Calculated properties

| Compound | Space group | Theory | Remark | Result | experiment |
|---|---|---|---|---|---|
| InGa3AlP2As3 | Cm | PET-OMAD-S (machine-learned potential) | - | Hill shear modulus 35.68 GPa; Young's modulus (Voigt–Reuss–Hill average) 90.93 GPa; highest phonon frequency at q = 0 for the cell used in the calculation 399.4 cm-1; formation energy referenced to the Cm phases of In4AlP2As3 and Ga4AlP2As3 5.357 meV/atom; Hill-averaged Poisson ratio 0.274; theoretical Vickers hardness (H_v, empirical model) 5.388 GPa | - |
| InGaAl2Sb4 | P-4m2 | DFT-PBE | - | Hill shear modulus 26.17 GPa; Young's modulus (Voigt–Reuss–Hill average) 65.76 GPa; c11 84.82 GPa; c12 17.64 GPa | - |
| HfTiNbN3 | I4mm | MACE-MPA-0 (machine-learned potential) | - | Hill shear modulus 109.7 GPa; Young's modulus (Voigt–Reuss–Hill average) 289.8 GPa; c11 461.0 GPa; c12 255.0 GPa; c13 162.1 GPa; c33 379.3 GPa | - |
| Sn5Si3 | P-43m | DFT-PBEsol | - | Hill shear modulus 32.46 GPa; Young's modulus (Voigt–Reuss–Hill average) 81.48 GPa; highest phonon frequency at q = 0 for the cell used in the calculation 332.2 cm-1; mixing energy relative to Si and Sn in the Fd-3m structure 131.3 meV/atom | - |
| BN | F-43m | PET-OMAD-S (machine-learned potential) | - | Hill shear modulus 337.4 GPa; Young's modulus (Voigt–Reuss–Hill average) 773.1 GPa; c11 708.0 GPa; c12 191.6 GPa; c44 403.5 GPa | shear modulus 410 GPa (zincblende, ceramic, resonance ultrasound spectroscopy with micromechanics correction), Young's modulus 909 GPa (cubic (c-BN)), C11 820 GPa (cubic (c-BN)), C12 190 GPa (cubic, 298 K), C44 480 GPa (cubic) |
| Ti4TaMo2Al9 | Pmmm | MACE-MPA-0 (machine-learned potential) | - | Hill shear modulus 55.65 GPa; Young's modulus (Voigt–Reuss–Hill average) 149.4 GPa; highest phonon frequency at q = 0 for the cell used in the calculation 328.9 cm-1 | - |
| SnGeO4 | Cmmm | SevenNet-l3i5 (machine-learned potential) | - | Hill shear modulus 100.6 GPa; Young's modulus (Voigt–Reuss–Hill average) 256.6 GPa | - |
| cubic SrTiO3 | Pm-3m | DFT (LDA) | - | Hill shear modulus 128.1 GPa; Young's modulus (Voigt–Reuss–Hill average) 317.5 GPa; c11 386.6 GPa; c12 111.3 GPa; c44 122.1 GPa; Hill-averaged Poisson ratio 0.239 | shear modulus 116.78 GPa (perovskite, cubic, 298 K, Hill average of single-crystal constants, ultrasonic pulse), Young's modulus 285 GPa, C11 316 GPa (cubic perovskite), C12 104 GPa (cubic perovskite, resonant ultrasound spectroscopy), C44 123.6 GPa (cubic, single crystal), Poisson's ratio 0.232 (bulk) |
| HfZr2N4 | I-42d | PET-OMat-S (machine-learned potential) | - | Hill shear modulus 25.32 GPa; Young's modulus (Voigt–Reuss–Hill average) 71.19 GPa; highest phonon frequency at q = 0 for the cell used in the calculation 771.5 cm-1; formation energy referenced to the I-43d phases of Hf3N4 and Zr3N4 -0.336 meV/atom; Hill-averaged Poisson ratio 0.406 | - |
| Pb4TeS3 | Pm-3m | DFT-r2SCAN | - | Hill shear modulus 29.98 GPa; Young's modulus (Voigt–Reuss–Hill average) 75.93 GPa; Hill-averaged Poisson ratio 0.266; aggregate compressional wave velocity V_P 3.522 km s⁻¹; polycrystalline shear wave velocity 1.988 km s⁻¹; θ_D^el 214.8 K | - |
| perovskite BaSnO3 | - | DFT-PBE | - | Hill shear modulus 88.44 GPa; Young's modulus (Voigt–Reuss–Hill average) 217.5 GPa; c11 250.4 GPa; c12 75.73 GPa; c44 89.18 GPa; Hill-averaged Poisson ratio 0.229 | shear modulus 99.9 GPa (cubic, ceramic), Young's modulus 244 GPa (powder, ultrasonic pulse-echo), Poisson's ratio 0.221 (polycrystal, 95% dense, ultrasonic pulse-echo) |
| Sc4Fe3CoRh4 | P2/m | PET-OMat-S (machine-learned potential) | - | Hill shear modulus 56.65 GPa; Young's modulus (Voigt–Reuss–Hill average) 146.1 GPa; highest phonon frequency at q = 0 for the cell used in the calculation 313.1 cm-1; formation energy referenced to the Imma phases of ScFeRh and ScCoRh -4.598 meV/atom; Hill-averaged Poisson ratio 0.289; aggregate compressional wave velocity V_P 5.106 km s⁻¹ | - |
| YGa2Sc9N12 | C2/m | MACE-MPA-0+D3(BJ) (machine-learned potential) | - | Hill shear modulus 139.1 GPa; Young's modulus (Voigt–Reuss–Hill average) 341.2 GPa; highest phonon frequency at q = 0 for the cell used in the calculation 678.5 cm-1; formation energy referenced to the Cmmm phases of YSc3N4 and GaSc3N4 17.48 meV/atom; Hill-averaged Poisson ratio 0.226; aggregate compressional wave velocity V_P 8.919 km s⁻¹ | - |
| Ti3CrCN3 | Cm | PET-OMat-S (machine-learned potential) | - | Hill shear modulus 156.0 GPa; Young's modulus (Voigt–Reuss–Hill average) 388.8 GPa; Hill-averaged Poisson ratio 0.246; aggregate compressional wave velocity V_P 9.223 km s⁻¹; polycrystalline shear wave velocity 5.352 km s⁻¹; θ_D^el 834.5 K | - |
| FeNiB | Ima2 | MACE-MPA-0 (machine-learned potential) | - | Hill shear modulus 118.9 GPa; Young's modulus (Voigt–Reuss–Hill average) 305.3 GPa; Hill-averaged Poisson ratio 0.284; aggregate compressional wave velocity V_P 7.115 km s⁻¹; polycrystalline shear wave velocity 3.911 km s⁻¹; θ_D^el 625.7 K | - |
| Pb4SOSeTe | P2/m | DFT-PBE | doubtful | Hill shear modulus 19.56 GPa; Young's modulus (Voigt–Reuss–Hill average) 49.89 GPa; Hill-averaged Poisson ratio 0.275; aggregate compressional wave velocity V_P 2.810 km s⁻¹; polycrystalline shear wave velocity 1.565 km s⁻¹; θ_D^el 170.6 K | - |
| Ca2NbTiO6 | P4/mmm | SevenNet-l3i5 (machine-learned potential) | - | Hill shear modulus 72.84 GPa; Young's modulus (Voigt–Reuss–Hill average) 191.8 GPa; c11 265.8 GPa; c12 159.3 GPa; c13 96.38 GPa; c33 331.1 GPa | - |
| HfTa3C4 | P-43m | PET-MAD-S 1.6 (machine-learned potential) | - | Hill shear modulus 84.04 GPa; Young's modulus (Voigt–Reuss–Hill average) 221.8 GPa; highest phonon frequency at q = 0 for the cell used in the calculation 721.4 cm-1; formation energy referenced to the F-43m phases of HfC and TaC -37.19 meV/atom | - |
| InSb-I | - | DFT-PBE | doubtful | Hill shear modulus 14.68 GPa; Young's modulus (Voigt–Reuss–Hill average) 38.86 GPa; c11 50.81 GPa; c12 29.64 GPa; c44 18.28 GPa; Hill-averaged Poisson ratio 0.324 | shear modulus 22.1 GPa (isotropic average of measured elastic constants), Young's modulus 61.9 GPa (zincblende, isotropic polycrystal average), C11 67 GPa (single crystal, 298 K), C12 36.7 GPa (single crystal, 298 K, adiabatic), C44 30.2 GPa (cubic ZnS structure), Poisson's ratio 0.27 (sphalerite) |
| La3YO4I4 | I4mm | MACE-MPA-0+D3(BJ) (machine-learned potential) | - | Hill shear modulus 26.50 GPa; Young's modulus (Voigt–Reuss–Hill average) 63.71 GPa; highest phonon frequency at q = 0 for the cell used in the calculation 503.4 cm-1; formation energy referenced to the P4/nmm phases of LaOI and YOI 11.03 meV/atom; Hill-averaged Poisson ratio 0.202 | - |
| SnPb5Cd2Se2Te6 | Fmmm | MACE-MPA-0 (machine-learned potential) | - | Hill shear modulus 19.09 GPa; Young's modulus (Voigt–Reuss–Hill average) 49.56 GPa; highest phonon frequency at q = 0 for the cell used in the calculation 126.2 cm-1 | - |
| HfTiN2BrCl | Pm | SevenNet-0+D3(BJ) (machine-learned potential) | - | Hill shear modulus 24.81 GPa; Young's modulus (Voigt–Reuss–Hill average) 61.82 GPa; highest phonon frequency at q = 0 for the cell used in the calculation 698.6 cm-1; formation energy referenced to the P21/m phases of HfTiN2Cl2 and HfTiN2Br2 1.799 meV/atom; Hill-averaged Poisson ratio 0.246 | - |
| ScAlO3 | Cm | MACE-MPA-0 (machine-learned potential) | - | Hill shear modulus 74.39 GPa; Young's modulus (Voigt–Reuss–Hill average) 188.2 GPa; highest phonon frequency at q = 0 for the cell used in the calculation 769.1 cm-1; Hill-averaged Poisson ratio 0.265; aggregate compressional wave velocity V_P 7.953 km s⁻¹; polycrystalline shear wave velocity 4.498 km s⁻¹ | ScAlO3 (perovskite, Pnma): shear modulus 140 GPa (isotropic aggregate), longitudinal speed of sound 10.08 km/s (isotropic aggregate value), transverse speed of sound 5.72 km/s (isotropic aggregate) |
| In2Ga3AlP6 | Cm | GFN1-xTB (tight binding) | - | Hill shear modulus 33.96 GPa; Young's modulus (Voigt–Reuss–Hill average) 87.87 GPa | - |